{"formula": "orthorhombic InWN3", "sg": "Pmc21, orthorhombic", "case": "at the lattice parameters of YWN3", "xc": "GGA-PBEsol", "onset of the high-absorption region (α ≥ 10/μm) [eV]": 1.768, "reflectance at 589 nm [%]": 43.15, "589 nm refractive index": 4.246, "extinction coefficient k at 589 nm": 1.535, "193 nm refractive index": 2.268, "extinction coefficient k at 193 nm": 1.947}
{"formula": "Cs2NaLi2Br5", "sg": "P1", "case": "-1.5% uniaxial strain along [100]", "xc": "GGA-PBEsol", "longest center-to-vertex distance in the Cs coordination polyhedron [Å]": 3.678, "average Poisson strain [%]": 0.510}
{"formula": "α-plumbous oxide", "sg": "P4/nmm, tetragonal", "case": "uniaxial strain ∥ [110]: -1%", "xc": "PBE0-1/3", "calculated band gap [eV]": 2.94, "measured": "unstrained PbO (tetragonal alpha-PbO, P4/nmm): band gap 1.9 eV (optical measurement)"}
{"formula": "monoclinic Ti2PtTe6", "sg": "C2/m, monoclinic", "case": "pressure: 6 GPa", "xc": "r2SCAN+D3(BJ)", "volume per atom [A^3/atom]": 24.5}
{"formula": "HfZrV6Ge4", "sg": "Amm2", "case": "-2.4% biaxial strain in the (001) plane", "xc": "r²SCAN", "strain energy per atom [meV per atom]": 18.06, "average in-plane stress (tensile positive) [GPa]": -7.788}
{"formula": "tetragonal Fe3Ir", "sg": "P4/mmm, tetragonal", "xc": "r²SCAN", "total magnetic moment per atom [Bohr magnetons per atom]": 2.39}
{"formula": "monoclinic MgBi2O4", "sg": "C2/m, monoclinic", "case": "pressure: 6 GPa", "xc": "GGA-PBEsol", "volume per atom [A^3/atom]": 13.1}
{"formula": "monoclinic Ti2CdCl4", "sg": "C2/m, monoclinic", "case": "at the lattice parameters of Ti2CdBr4", "xc": "GGA-PBEsol", "bulk modulus B [GPa]": 7}
{"formula": "triclinic C12H10Cl2CdN2O4", "sg": "P-1, triclinic", "xc": "r²SCAN", "remark": "doubtful", "directionally averaged hole effective mass (harmonic mean) [m₀]": 1.804}
{"formula": "monoclinic Mg3Sc2Co2", "sg": "C2/m, monoclinic", "case": "-2.4% [001] uniaxial strain, lateral dimensions fixed", "xc": "r²SCAN", "average DOS within approximately ±0.2 eV of the Fermi level [states/eV per atom]": 0.583, "strain energy per atom [meV per atom]": 3.432, "stress along the uniaxial loading direction (positive for tension) [GPa]": -2.442}
{"formula": "trigonal KMnVF6", "sg": "P312, trigonal", "case": "-3% biaxial strain in (0001), no Poisson relaxation", "xc": "HSE", "mean NN distance [Å]": 2.030, "min. F–1NN distance [Å]": 1.937, "longest center-to-vertex distance in the F coordination polyhedron [Å]": 2.103}
{"formula": "trigonal ordered ZrS0.2Se1.8", "sg": "P3m1, trigonal", "case": "pressure: 4.5 GPa", "xc": "HSE06+D3", "relative volume change [%]": -11.48}
{"formula": "Se3Te2", "sg": "Cc", "case": "+1.2% biaxial strain in the (001) plane", "xc": "DD-r2SCANH", "calculated lowest direct band-gap energy E_dir [eV]": 1.622, "measured": "Te0.4Se0.6 (alloy, P3121): band gap 1.25 eV (film, transmittance and reflectance)"}
{"formula": "cubic In3GaO", "sg": "Pm-3m, cubic", "xc": "GGA-PBEsol", "crystallographic density D_x [g/cm^3]": 6.731, "mean NN distance [Å]": 2.563, "a-axis length [Å]": 4.734, "average distance from the In site to its 2 nearest neighbors [Å]": 2.367}
{"formula": "CsCl-type TiAu", "case": "pressure: 2.5 GPa", "xc": "HSEsol", "calculated band gap [eV]": 0.00}
{"formula": "triclinic Li4In2Al2Se3S5", "sg": "P1, triclinic", "xc": "r²SCAN", "remark": "doubtful", "directionally averaged hole effective mass (harmonic mean) [m₀]": 0.744}
{"formula": "monoclinic P4SO6", "sg": "P21/c, monoclinic", "case": "pressure: 1 GPa", "xc": "r2SCAN+D3(BJ)", "conduction-band effective mass [m₀]": 1.31}
{"formula": "tetragonal Sc3Co2Zn", "sg": "P4/mmm, tetragonal", "xc": "r²SCAN", "average DOS within approximately ±0.2 eV of the Fermi level [states/eV per atom]": 0.438, "spin polarization near the Fermi level [%]": 33.94, "polycrystalline shear modulus in the Voigt-Reuss-Hill approximation [GPa]": 58.86, "Young's modulus E in the Hill approximation [GPa]": 145.2, "elastic modulus C11 [GPa]": 167.2, "elastic modulus C12 [GPa]": 46.71}
{"formula": "tetragonal Co4PtNi4", "sg": "I4/mmm, tetragonal", "case": "uniaxial strain ∥ [100]: +1.2%", "xc": "GGA-PBEsol", "volume per atom [A^3/atom]": 11.0}
{"formula": "tetragonal Co5Al4Si", "sg": "P4/mmm, tetragonal", "xc": "r²SCAN", "average DOS within approximately ±0.2 eV of the Fermi level [states/eV per atom]": 0.318, "highest spin magnetic moment among all atomic sites [μ_B]": 0.708}
{"formula": "SnGe2SeTe2", "sg": "P-3m1", "case": "+2% biaxial strain in the (11-20) plane", "xc": "GGA-PBEsol", "calculated band gap [eV]": 0.00}
{"formula": "Mg3ZnSTe3", "sg": "R3m", "xc": "GGA-PBEsol", "remark": "without LO-TO splitting", "maximum zone-center phonon frequency (no LO-TO splitting) [cm^-1]": 358}
{"formula": "CuAu-ordered CuInS2", "sg": "P-4m2", "xc": "LDA", "volume per atom [A^3/atom]": 20.1, "measured": "CuInS2 (I-42d): volume 21.04 Å³/atom (diffraction)"}
{"formula": "MgCdSn2O6", "sg": "R3", "xc": "HSE", "E_f [eV/atom]": -1.82}
{"formula": "trigonal CoAu2In2", "sg": "P3m1, trigonal", "xc": "r²SCAN", "average DOS within approximately ±0.2 eV of the Fermi level [states/eV per atom]": 0.387, "spin polarization near the Fermi level [%]": -17.63, "elastic modulus C11 [GPa]": 94.49, "elastic modulus C12 [GPa]": 137.9, "elastic modulus C13 [GPa]": 70.56, "elastic modulus C33 [GPa]": 153.4}
{"formula": "trigonal Ga2Al4P3As3", "sg": "P3m1, trigonal", "xc": "PBEsol+D3(BJ)", "E_f [eV/atom]": -0.38}
{"formula": "orthorhombic Ni2S", "sg": "Cmcm, orthorhombic", "xc": "rVV10", "volume per atom [A^3/atom]": 14.8}
{"formula": "Pd2CuIn", "sg": "P4/mmm", "xc": "r2SCAN+rVV10", "average DOS within approximately ±0.2 eV of the Fermi level [states/eV per atom]": 0.213, "average v_F [10⁵ m/s]": 6.796}
{"formula": "tetragonal HfZrSi2As2", "sg": "P4mm, tetragonal", "xc": "GGA-PBEsol", "average DOS within approximately ±0.2 eV of the Fermi level [states/eV per atom]": 0.323}
{"formula": "gamma-MoNi3", "case": "+2.4% equibiaxial strain in (001)", "xc": "HSE", "volume per atom [A^3/atom]": 11.8, "measured": "unstrained MoNi3 (Pmmn): volume 11.90 Å³/atom (diffraction)"}
{"formula": "tetragonal Ag2Ir5", "sg": "I4/mmm, tetragonal", "xc": "mBEEF", "average DOS within approximately ±0.2 eV of the Fermi level [states/eV per atom]": 0.762}
{"formula": "palmierite-type barium orthovanadate", "case": "uniaxial strain ∥ [1-100]: +0.5%", "xc": "HSE", "onset of the high-absorption region (α ≥ 10/μm) [eV]": 5.517, "reflectance at 589 nm [%]": 10.97, "589 nm refractive index": 1.990, "extinction coefficient k at 589 nm": 0.000, "193 nm refractive index": 2.103, "extinction coefficient k at 193 nm": 0.499}